First-principles data

- Ta<sub>2</sub>Ru<sub>3</sub>Co<sub>3</sub> (Pmmm), +6.75% [010]/[100] shear strain: LDA theoretical band gap 0.00 eV
- ScSi<sub>2</sub>TaO<sub>8</sub> (I-4m2): GGA-PBEsol C<sub>33</sub> 492.3 GPa, C<sub>44</sub> 110.9 GPa, Poisson's ratio (Hill) 0.294, longitudinal wave velocity of the polycrystalline aggregate 8.343 km/s, transverse sound velocity v<sub>t</sub> of the polycrystalline aggregate 4.506 km/s, θ<sub>D</sub> from elastic constants 686.4 K
- WSn3Se8 (P-3m1): rev-vdW-DF2 electronic DOS in a window of about ±0.4 eV centered on the Fermi energy 0.290 states/eV per atom
- KTlCl<sub>2</sub> (P-3m1): r²SCAN frequency of the lowest Γ-point optical mode (negative values denote imaginary frequencies) 42.31 cm-1
- SrHfO<sub>2</sub> (R3m): MACE-MPA-0 (machine-learned potential) cell volume per atom 17.9 Å³ per atom
- scandium monoselenide (F-43m): LDA electronic DOS in a window of about ±0.2 eV centered on the Fermi energy 0.699 states/eV per atom, mean magnitude of the group velocity on the Fermi surface 3.984 10⁵ m/s
- hafnium orthosilicate (P-42<sub>1</sub>m), P = 5 GPa: GGA-PBEsol cell volume per atom 9.9 Å³ per atom [lab value: HfSiO4 (I41/amd) at ambient pressure: volume 10.73 Å³/atom (diffraction)]
- Ga<sub>3</sub>V<sub>3</sub>N<sub>8</sub> (P-6), biaxially strained by -1% in the (0001) plane: GGA-PBEsol a 8.056 angstrom, lattice constant c 3.158 angstrom, theoretical density 4.434 g cm⁻³, average nearest-neighbor distance ⟨d<sub>NN</sub>⟩ 1.784 angstrom, shortest Ga nearest-neighbour distance 1.826 angstrom, longest Ga bond length in the first coordination shell 1.975 angstrom